## In2PSb (space group R-3m)
DFT (PBEsol) results
elastic constant C13: 51.41 GPa
elastic constant C33: 93.39 GPa
elastic constant C44: 33.61 GPa
Drude plasma energy (mean over directions): 6.593 eV
Drude plasma energy (in the basal plane): 6.744 eV
Drude plasma energy (along c): 6.280 eV

## TaAs$_2$ (tantalum diarsenide) (space group No. 139)
r2SCAN meta-GGA results
elastic constant C13: 89.28 GPa
elastic constant C33: 259.7 GPa
elastic constant C44: 70.40 GPa
Drude plasma energy (mean over directions): 8.353 eV
Drude plasma energy (in the basal plane): 8.443 eV
Drude plasma energy (along c): 8.170 eV

## GaAlO3 (space group R3m), +1% biaxial strain in the (0001) plane
PBE+D3(BJ) results
elastic constant C13: 106.6 GPa
elastic constant C33: 61.44 GPa
elastic constant C44: 59.41 GPa
energy relative to the unstrained cell: 1.655 meV/atom
Poisson's ratio (Hill average): 0.332
longitudinal speed of sound in a polycrystal: 5.466 km/s

## WSiC2 (space group R3m)
DFT (PBEsol) results
elastic constant C13: 126.3 GPa
elastic constant C33: 461.1 GPa
elastic constant C44: 80.17 GPa
Drude plasma energy (mean over directions): 3.598 eV
Drude plasma energy (in the basal plane): 3.893 eV
Drude plasma energy (along c): 2.919 eV

## AlB2-type VB2 (space group P6/mmm)
r2SCAN meta-GGA results
elastic constant C13: 124.9 GPa
elastic constant C33: 512.3 GPa
elastic constant C44: 235.2 GPa
Drude plasma energy (mean over directions): 6.153 eV
Drude plasma energy (in the basal plane): 5.792 eV
Drude plasma energy (along c): 6.818 eV

## ZrTiSi (space group No. 160)
DFT (PBEsol) results
elastic constant C13: 88.92 GPa
elastic constant C33: 168.4 GPa
elastic constant C44: 81.63 GPa
Poisson's ratio (Hill average): 0.354

## NiRuAl$_2$ (space group No. 123)
DFT (PBEsol) results
elastic constant C13: 126.3 GPa
elastic constant C33: 336.2 GPa
elastic constant C44: 116.4 GPa
Drude plasma energy (mean over directions): 5.005 eV
Drude plasma energy (in the basal plane): 5.221 eV
Drude plasma energy (along c): 4.543 eV

## ZrVC$_2$ (space group No. 123)
DFT (PBEsol) results
elastic constant C13: 108.0 GPa
elastic constant C33: 575.7 GPa
elastic constant C44: 161.7 GPa
Poisson's ratio (Hill average): 0.216
longitudinal speed of sound in a polycrystal: 8.855 km/s
transverse speed of sound in a polycrystal: 5.332 km/s

## hexagonal close-packed rhenium, at 2 GPa
DFT (PBEsol) results
elastic constant C13: 249.8 GPa
elastic constant C33: 727.1 GPa
elastic constant C44: 173.8 GPa
Poisson's ratio (Hill average): 0.302
longitudinal speed of sound in a polycrystal: 5.561 km/s
transverse speed of sound in a polycrystal: 2.963 km/s
observed: Re (P63/mmc) at ambient pressure: C44 162.5 GPa (single crystal, 298 K, adiabatic), longitudinal speed of sound 5.3 km/s; Re (hcp, P63/mmc) at ambient pressure: Poisson's ratio 0.26, transverse speed of sound 2930 m/s, or 2.93 km/s; Re (hexagonal, P63/mmc) at ambient pressure: C13 195.9 GPa (single crystal, 293 K, ultrasonic), C33 717 GPa (single crystal, 293 K, ultrasonic)

## TaCuNiAl (space group No. 99)
DFT (PBEsol) results
elastic constant C13: 153.9 GPa
elastic constant C33: 235.6 GPa
elastic constant C44: 127.2 GPa
Drude plasma energy (mean over directions): 6.111 eV
Drude plasma energy (in the basal plane): 6.636 eV
resistivity times mean free path, ρλ (mean over directions): 7.223 10⁻¹⁶ Ω m²

## Ti$_2$CN (space group No. 123), on the lattice of Zr2CN
DFT (PBEsol) results
elastic constant C13: 51.93 GPa
elastic constant C33: 137.2 GPa
elastic constant C44: 144.2 GPa
Poisson's ratio (Hill average): 0.095
longitudinal speed of sound in a polycrystal: 6.969 km/s
transverse speed of sound in a polycrystal: 4.661 km/s
observed: unstrained Ti2CN (alloy, Fm-3m): Poisson's ratio 0.17 (sound velocity)

## SrMgSi (space group No. 187)
DFT (PBEsol) results
elastic constant C13: 21.61 GPa
elastic constant C33: 41.05 GPa
elastic constant C44: 21.48 GPa
Drude plasma energy (mean over directions): 2.085 eV
Drude plasma energy (in the basal plane): 1.770 eV
Drude plasma energy (along c): 2.604 eV

## cassiterite (tin dioxide), +2.25% biaxial strain in the (001) plane
DFT (PBEsol) results
elastic constant C13: 118.8 GPa
elastic constant C33: 401.5 GPa
elastic constant C44: 80.46 GPa
energy relative to the unstrained cell: 10.13 meV/atom
mean in-plane stress, positive in tension: 5.962 GPa
Poisson's ratio (Hill average): 0.275
observed: unstrained SnO2 (P42/mnm): C13 155.5 GPa (single crystal), C33 449 GPa (single crystal, ultrasonic pulse superposition), C44 103 GPa (single crystal, ultrasonic pulse superposition), Poisson's ratio 0.29 (single crystal, Voigt-Reuss-Hill average of ultrasonic elastic constants)

## Ca$_2$PBr (space group No. 166)
DFT (PBEsol) results
elastic constant C13: 21.42 GPa
elastic constant C33: 57.78 GPa
elastic constant C44: 20.99 GPa
Poisson's ratio (Hill average): 0.243
longitudinal speed of sound in a polycrystal: 4.800 km/s
transverse speed of sound in a polycrystal: 2.796 km/s

## CuAlTe$_2$ (copper aluminum ditelluride) (space group No. 166)
DFT (PBEsol) results
remark: doubtful
elastic constant C13: 28.85 GPa

## GaBAs$_2$ (space group No. 115)
DFT (PBEsol) results
elastic constant C13: 61.51 GPa
elastic constant C33: 181.3 GPa
elastic constant C44: 80.24 GPa
Poisson's ratio (Hill average): 0.218
Vickers hardness (empirical estimate): 10.14 GPa
longitudinal speed of sound in a polycrystal: 5.893 km/s

## MgCd$_2$Te$_3$ (space group No. 119)
DFT (PBEsol) results
elastic constant C13: 34.13 GPa
elastic constant C33: 48.90 GPa
elastic constant C44: 18.28 GPa
Poisson's ratio (Hill average): 0.350
longitudinal speed of sound in a polycrystal: 3.334 km/s
transverse speed of sound in a polycrystal: 1.601 km/s

## CsSnAs (space group No. 186)
DFT-LDA results
elastic constant C13: 19.64 GPa
elastic constant C33: 52.87 GPa
elastic constant C44: 21.33 GPa
Poisson's ratio (Hill average): 0.255
longitudinal speed of sound in a polycrystal: 3.203 km/s
transverse speed of sound in a polycrystal: 1.836 km/s

## BeCdSSe (space group No. 156), -0.75% biaxial strain in the (0001) plane
DFT (PBEsol) results
elastic constant C13: 43.57 GPa
elastic constant C33: 165.5 GPa
elastic constant C44: 23.40 GPa
energy relative to the unstrained cell: 0.740 meV/atom
mean in-plane stress, positive in tension: -0.797 GPa
Poisson's ratio (Hill average): 0.322

## AuCuSn2 (space group P-3m1)
r2SCAN meta-GGA results
elastic constant C13: 59.87 GPa
elastic constant C33: 168.6 GPa
elastic constant C44: 41.96 GPa
Drude plasma energy (mean over directions): 7.893 eV
Drude plasma energy (in the basal plane): 8.282 eV
Drude plasma energy (along c): 7.051 eV

## TiTaCN (space group No. 123)
DFT (PBEsol) results
elastic constant C13: 132.3 GPa
elastic constant C33: 715.9 GPa
elastic constant C44: 172.2 GPa
Drude plasma energy (mean over directions): 7.603 eV
Drude plasma energy (in the basal plane): 7.650 eV
Drude plasma energy (along c): 7.507 eV

## TaIr$_2$Al (space group No. 123)
r2SCAN meta-GGA results
elastic constant C13: 186.8 GPa
elastic constant C33: 440.9 GPa
elastic constant C44: 162.1 GPa
Poisson's ratio (Hill average): 0.275
longitudinal speed of sound in a polycrystal: 5.268 km/s
transverse speed of sound in a polycrystal: 2.933 km/s

## In (space group I4/mmm)
DFT (PBE) results
elastic constant C13: 33.59 GPa
elastic constant C33: 39.54 GPa
elastic constant C44: 9.70 GPa
Drude plasma energy (mean over directions): 10.02 eV
Drude plasma energy (in the basal plane): 10.11 eV
Drude plasma energy (along c): 9.842 eV
observed: C13 40.5 GPa (single crystal, 293 K), C33 45.1 GPa (tetragonal, single crystal), C44 6.51 GPa (tetragonal, single crystal), plasma energy 10.9 eV (unrestricted Drude plus two-Lorentz fit)

## TaNbSi (space group No. 156)
DFT (PBEsol) results
elastic constant C13: 153.3 GPa
elastic constant C33: 269.8 GPa
elastic constant C44: 82.69 GPa
Drude plasma energy (mean over directions): 4.987 eV
Drude plasma energy (in the basal plane): 5.291 eV
Drude plasma energy (along c): 4.315 eV

## CuAu-ordered InGaP2 (space group P-4m2), -2% biaxial strain in the (001) plane
DFT (PBEsol) results
elastic constant C13: 61.11 GPa
elastic constant C33: 128.7 GPa
elastic constant C44: 51.47 GPa
energy relative to the unstrained cell: 6.524 meV/atom
mean in-plane stress, positive in tension: -2.340 GPa
Poisson's ratio (Hill average): 0.289

## TiCuAl (space group No. 107)
DFT (PBEsol) results
elastic constant C13: 110.9 GPa
elastic constant C33: 183.7 GPa
elastic constant C44: 111.8 GPa
Drude plasma energy (mean over directions): 3.784 eV
Drude plasma energy (in the basal plane): 3.568 eV
Drude plasma energy (along c): 4.182 eV

## RhNiAl2 (space group P4/mmm)
DFT (PBEsol) results
elastic constant C13: 161.6 GPa
elastic constant C33: 246.0 GPa
elastic constant C44: 123.2 GPa
Poisson's ratio (Hill average): 0.304
longitudinal speed of sound in a polycrystal: 6.527 km/s
transverse speed of sound in a polycrystal: 3.461 km/s

## hexagonal cadmium selenide, at 2 GPa
DFT (PBEsol) results
elastic constant C13: 47.98 GPa
elastic constant C33: 90.76 GPa
elastic constant C44: 11.37 GPa
Poisson's ratio (Hill average): 0.400
longitudinal speed of sound in a polycrystal: 3.680 km/s
transverse speed of sound in a polycrystal: 1.504 km/s
observed: CdSe (P63mc): C13 39.3 GPa (at room temperature, on a single crystal); CdSe (P63mc) at ambient pressure: C33 84.51 GPa (single crystal, 300 K), Poisson's ratio 0.37, longitudinal speed of sound 3.63 km/s, transverse speed of sound 1.54 km/s (300 K); CdSe (hexagonal, P63mc) at ambient pressure: C44 13.4 GPa (single crystal, 298 K)

## NbSiC2 (space group P-4m2)
DFT-LDA results
elastic constant C13: 157.8 GPa
elastic constant C33: 327.5 GPa
elastic constant C44: 53.45 GPa
Poisson's ratio (Hill average): 0.388
longitudinal speed of sound in a polycrystal: 7.355 km/s
transverse speed of sound in a polycrystal: 3.144 km/s

## w-boron arsenide
DFT (PBEsol) results
elastic constant C13: 28.55 GPa
elastic constant C33: 375.2 GPa
elastic constant C44: 107.0 GPa
Poisson's ratio (Hill average): 0.149
Vickers hardness (empirical estimate): 19.58 GPa
longitudinal speed of sound in a polycrystal: 7.759 km/s
observed: BAs (cubic, F-43m): Poisson's ratio 0.22; BAs (sphalerite, F-43m): microindentation hardness 19 GPa (approximate value)

## MoSiC2 (space group P-4m2)
DFT (PBEsol) results
elastic constant C13: 185.0 GPa
elastic constant C33: 346.1 GPa
elastic constant C44: 56.14 GPa
Drude plasma energy (mean over directions): 5.442 eV
Drude plasma energy (in the basal plane): 5.684 eV
Drude plasma energy (along c): 4.923 eV

## D022 titanium trialuminide (space group No. 139), at 3 GPa
DFT (PBEsol) results
elastic constant C13: 56.75 GPa
elastic constant C33: 246.6 GPa
elastic constant C44: 106.1 GPa
Poisson's ratio (Hill average): 0.185
longitudinal speed of sound in a polycrystal: 8.506 km/s
transverse speed of sound in a polycrystal: 5.288 km/s
observed: TiAl3 (I4/mmm) at ambient pressure: Poisson's ratio 0.18; TiAl3 (tetragonal, I4/mmm) at ambient pressure: C13 45.5 GPa (single crystal), C33 217.5 GPa (single crystal), C44 92 GPa (single crystal)